DFT results

Calculations on cubic CaSm₃N (Pm-3m, cubic) with r²SCAN yield a volume of 26.9 Å³ per atom.

With r2SCAN+D4, we obtain for trigonal Bi₃AuSe₂ (P-3m1, trigonal) a volume of 28.0 Å³ per atom.

Calculations on monoclinic NaCoFeO₄ (Pc, monoclinic) with r2SCAN+U yield a volume of 11.0 Å³ per atom.

With r²SCAN, we obtain for double perovskite La₂NiOsO₆ a volume of 12.4 Å³ per atom.

Calculations on KCo2O3 (Cm) with r2SCAN+U+rVV10 yield a volume of 13.8 Å³ per atom.

With r²SCAN, we obtain for monoclinic Ag₆V₂F₉ (C2/c, monoclinic) a volume of 14.1 Å³ per atom.

Calculations on tetragonal Rb₂PdI₅Br (I4mm, tetragonal) with r2SCAN+rVV10 yield a volume of 37.1 Å³ per atom.

With r²SCAN, we obtain for monoclinic PdGeTeO₆ (C2, monoclinic) a volume of 11.7 Å³ per atom.

With r²SCAN, we obtain for Sc6ZnSiO2 (Fm-3m) a volume of 16.1 Å³ per atom.

With r2SCAN+U, we obtain for MnPt3O6 (Cmmm) a volume of 11.4 Å³ per atom.

With r²SCAN, we obtain for monoclinic ordered AgTe₀.₅S₁.₅ (Cc, monoclinic) a volume of 23.7 Å³ per atom. Experimentally, it has a volume of 22.90 Å³/atom (diffraction).

With GGA-PBE, we obtain for monoclinic CeOsZn₁₁ (C2/m, monoclinic) a volume of 16.1 Å³ per atom.

With r²SCAN, we obtain for orthorhombic BaYCuS₃ (Cmcm, orthorhombic) a volume of 23.2 Å³ per atom.

With r²SCAN, we obtain for tetragonal Cs₂K₂Au₂O (I4/mmm, tetragonal) a volume of 35.8 Å³ per atom.

Calculations on Cs2CuSbCl6 (Fm-3m) with r²SCAN yield a volume of 28.1 Å³ per atom.

With r²SCAN, we obtain for orthorhombic KScTi₂O₆ (Amm2, orthorhombic) a volume of 13.9 Å³ per atom.

With GGA-PBE, we obtain for tetragonal Ti₄V₂Cu₃ (I4/mmm, tetragonal) a volume of 14.5 Å³ per atom.

With r2SCAN+rVV10, we obtain for tetragonal TlBr (P4₂/nmc, tetragonal) a volume of 34.0 Å³ per atom. Experiment gives TlBr (Pm-3m) a volume of 31.52 Å³/atom (diffraction).

Calculations on defect chalcopyrite ZnAl₂Te₄ with r²SCAN yield a volume of 31.1 Å³ per atom.

Calculations on monoclinic Ba₃Zn₂As₄ (C2/m, monoclinic) with r2SCAN+rVV10 yield a volume of 27.6 Å³ per atom. In the lab, it shows a volume of 28.08 Å³/atom (296 K, diffraction).

Calculations on monoclinic AgSbS₂ (C2/c, monoclinic) with r²SCAN yield a volume of 24.2 Å³ per atom. Experiment gives it a volume of 23.17 Å³/atom (diffraction).

With r2SCAN+rVV10, we obtain for triclinic GdBiI₅Br (P1, triclinic) a volume of 41.9 Å³ per atom.

With r2SCAN+U, we obtain for CsFeTiO4 (Pna21) a volume of 19.2 Å³ per atom.

Calculations on KTlCl2 (P4/mmm) with r2SCAN+rVV10 yield a volume of 26.7 Å³ per atom.